Calculated properties

1. trigonal B3N2P (P3m1): PET-OMat-S (machine-learned potential) V/N 7.7 Å3/atom
2. rhombohedral Cr6PSb5 (R32), at the lattice parameters of Cr6PAs5: PBEsol average DOS within approximately ±0.4 eV of the Fermi level 0.744 states/eV per atom, near-EF spin polarization 10.30 %, maximum spin magnetic moment on a single atom 1.574 μ_B
3. PbMg2SeTe2 (Imm2), -1% uniaxial strain along [010]: r2SCAN me* 0.56 m_e
4. tetragonal LiBiTi2O6 (P4/mmm): PBE volumetric mass density 5.764 g cm⁻³, average distance from each atom to its closest neighbor 2.087 Å, a 3.873 Å, c 7.829 Å, mean Ti-site bond distance (CN = 6) 1.950 Å
5. SiGe (Pmma), -3% biaxial strain in the (100) plane: rSCAN V/N 20.5 Å3/atom
6. trigonal MgZnTe2 (P3m1): MACE-MPA-0 (machine-learned potential) E_f -0.69 eV per atom
7. monoclinic Pt2GeSi (Cm): LDA computed E_gap 0.00 eV
8. monoclinic FeV2O3F6 (C2): PBE+U V/N 13.3 Å3/atom
9. hexagonal LiTaF3 (P63/mmc), -2.4% uniaxial strain parallel to [1-100]: PBEsol V/N 17.1 Å3/atom
10. rhombohedral Mg6Sb3As (R-3m): r2SCAN hole conductivity effective mass (directional harmonic mean) 0.380 m_e
11. trigonal PbCdSSe (P3m1): LDA E_f -0.45 eV per atom
12. trigonal Ga4TeSeS2 (P3m1): HSE06@PBE computed direct gap Eg,dir 1.006 eV
13. hexagonal SnBi5 (P-62m): PBE (remark: doubtful) average DOS within approximately ±0.2 eV of the Fermi level 0.614 states/eV per atom
14. BiCrO3 (R32): PBE0 computed E_gap 2.91 eV; vs experimental value: BiCrO3 (C2/c): band gap 2.7 eV (approximate value)
15. cubic GeHfO3 (Pm-3m), at the lattice parameters of GeTiO3: HSE06 computed E_gap 2.86 eV
16. B1 LiCl, (110) biaxial strain, ε = +3%: PBEsol volumetric mass density 2.078 g cm⁻³, average distance from each atom to its closest neighbor 2.550 Å, shortest bond length from Cl to its first coordination sphere 2.550 Å, maximum first-shell Cl–neighbour separation r_max 2.606 Å, strain perpendicular to the (110) plane -1.479 %; vs experimental value: unstrained LiCl (Fm-3m): density 2040 kg/m³, or 2.04 g/cm³
17. orthorhombic BaSrZr2O6 (Amm2), [100], [010] shear strain component = +3.38%: rigid-ion Morse (force field) (remark: doubtful) total energy per atom referenced to zero strain 3.935 meV/atom, τ 2.561 GPa
18. Pb6SeTe5 (C2/m): GFN1-xTB (tight binding) (remark: without LO-TO splitting) top zone-centre optical mode 175 cm^-1
19. Sc2Ge2Te5 (P-3m1), +2.25% shear strain between [1-100] and [0001]: rev-vdW-DF2 average distance from each atom to its closest neighbor 2.912 Å, shortest bond length from Sc to its first coordination sphere 2.841 Å, maximum first-shell Sc–neighbour separation r_max 3.082 Å
20. trigonal In4TeSe2S (P3m1): PET-MAD-S 1.6+D3(BJ) (machine-learned potential) V/N 29.8 Å3/atom
21. orthorhombic AuAgSe (Pmmm), at p = 15 GPa: PBEsol V/N 19.9 Å3/atom
22. trigonal In3GaAl2N6 (P3m1), (11-20) biaxial strain, ε = -1.2%: HSE06@PBE computed direct gap Eg,dir 1.696 eV
23. orthorhombic Pb3ZrTi2O9 (Pmm2), (001) biaxial strain, ε = -1%: SevenNet-0+D3(BJ) (machine-learned potential) total energy per atom referenced to zero strain 1.142 meV/atom, mean in-plane normal stress in the tension-positive convention -1.360 GPa
24. Tl3ClBr2 (P-6m2): PET-MAD-S 1.6 (machine-learned potential) (remark: without LO-TO splitting) top zone-centre optical mode 140 cm^-1
25. rhombohedral CdCl2 (R-3m), (0001) biaxial strain, ε = +2%: PBE+D3 V/N 25.9 Å3/atom; vs experimental value: unstrained CdCl2 (R-3m): volume 24.94 Å³/atom (diffraction)
26. TiF (Fm-3m), at 10 GPa: optB88-vdW average DOS within approximately ±0.2 eV of the Fermi level 1.013 states/eV per atom, average band velocity magnitude at EF 4.310 10⁵ m/s
27. monoclinic SnSiO4 (P2), +2.4% biaxial strain parallel to (100), zero out-of-plane strain: HSE06@PBE computed E_gap 3.94 eV
28. trigonal LaYO3 (P-3m1), +1.6% biaxial strain parallel to (0001), zero out-of-plane strain: HSE06@PBE computed E_gap 5.66 eV
29. V (Im-3m), at 1.5 GPa: RPBE average DOS within approximately ±0.2 eV of the Fermi level 1.822 states/eV per atom, average band velocity magnitude at EF 3.811 10⁵ m/s
30. trigonal CdZnSe2 (P3m1): PBEsol a 4.128 Å, c 6.838 Å, volumetric mass density 5.523 g cm⁻³, average distance from each atom to its closest neighbor 2.493 Å, shortest interatomic distance involving Cd 2.598 Å
31. MnZnSeTe (P3m1): WC (remark: not the ground state) average DOS within approximately ±0.2 eV of the Fermi level 0.284 states/eV per atom, average band velocity magnitude at EF 3.372 10⁵ m/s, near-EF spin polarization -3.09 %, maximum spin magnetic moment on a single atom 4.453 μ_B
32. tetragonal LiInO2 (P41212): HSE06@PBE computed E_gap 3.20 eV; vs experimental value: LiInO2 (I41/amd): optical gap 4.0 eV (from a Tauc plot, at an unstated temperature, by diffuse reflectance, on a powder)